crystal & space group & system & theory & remark & work function [eV] & experiment \\
\hline
MnFeNi2 & P4/mmm & (110) surface, 5.6 Å film & DFT-PBEsol & - & 4.15 & - \\
TaNbN$_{2}$ (tantalum niobium nitride) & Cmc2$_{1}$ & (110) surface plane, film thickness 4.1 Å & vdW-DF-cx & - & 2.77 & - \\
NiCdZnSn intermetallic & P3m1 & (11$\bar{2}$0) surface plane, film thickness 4.2 Å & DFT-PBEsol & - & 4.31 & - \\
anti-CdCl2-type diyttrium carbide(11$\bar{2}$0) surface & - & film thickness 5.4 Å & DFT (LDA) & - & 3.14 & Y2C (R-3m): work function = 2.9 eV (polycrystal, photoelectron spectroscopy) \\
niobium diboride & - & thin (11$\bar{2}$0)-oriented layer, approximately 9 Å thick, with Ta on the outermost Nb sites & DFT-PBE & - & 4.88 & - \\
1T-TiSe2 & P-3m1 & sheet, 3 layers & optB86b-vdW & - & 5.52 & - \\
rock-salt ZrN & Fm-3m & (001) surface, 13.7 Å film & DFT-r2SCAN & - & 2.11 & ZrN (Fm-3m): work function = 3.9 eV \\
ScRuGe (scandium ruthenium germanide) & P$\bar{6}$2m & (10$\bar{1}$0) surface plane, film thickness 11.9 Å & DFT-PBEsol & - & 3.99 & - \\
Ta$_{2}$TiC$_{3}$ (tantalum titanium carbide) & P$\bar{3}$m1 & (10$\bar{1}$0) surface plane, film thickness 10.8 Å & DFT-PBEsol & - & 4.36 & - \\
HfWO$_{4}$ (hafnium tungsten oxide) & P4/mmm & (101) surface plane, film thickness 5.7 Å & DFT-PBEsol & - & 3.79 & - \\
PtGa & - & (110) film, about 10 Å thick, with Ge for the outermost Ga & DFT (LDA) & - & 5.05 & - \\
CoPd intermetallic & R$\bar{3}$m & (10$\bar{1}$0) surface plane, film thickness 4.6 Å & DFT-PBEsol & - & 4.84 & - \\
B$_{2}$CTe & R3m & two-dimensional (2D) nanosheet, number of layers: 4 & rev-vdW-DF2 & doubtful & 3.26 & - \\
IrNiSi$_{2}$ (iridium nickel silicide) & - & thin (010)-oriented layer, ≈12-Å-thick layer, indices in the ordered crystal's lattice basis & DFT-PBE & - & 4.66 & - \\
ε-titanium monoxide(10$\bar{1}$0) surface & - & film thickness 15.6 Å & PBE+rVV10L+U & - & 3.90 & TiO (phase not stated): work function = 4.7 eV (photoemission spectroscopy) \\
NiAgIn intermetallic & P3m1 & (11$\bar{2}$0) surface plane, film thickness 6.6 Å & DFT (LDA) & - & 4.63 & - \\